Computed values

* TaMoS2Se2 in P-6m2, Te substituting for Se, 1 in 8: DFT (LDA) (remark: doubtful) density of states within about 0.4 eV of the Fermi level 0.413 states/eV per atom
* cubic Na7W in Pm-3: PET-OMAD-S (machine-learned potential) formation energy 0.90 eV/atom
* rhombohedral Ca2InMg3 in R-3m, substitutional Cd on the Mg site (Cd_Mg), 1 in 12: WC (remark: doubtful: it includes the strain energy of another functional's geometry) substitution energy -0.43 eV
* monoclinic Ge2SSe in P21/m, freestanding sheet, 1 layer: HSE06@PBE calculated band gap 1.72 eV; vs lab value: bulk Ge2SSe (alloy, Pnma): band gap 1.28 eV (optical absorption)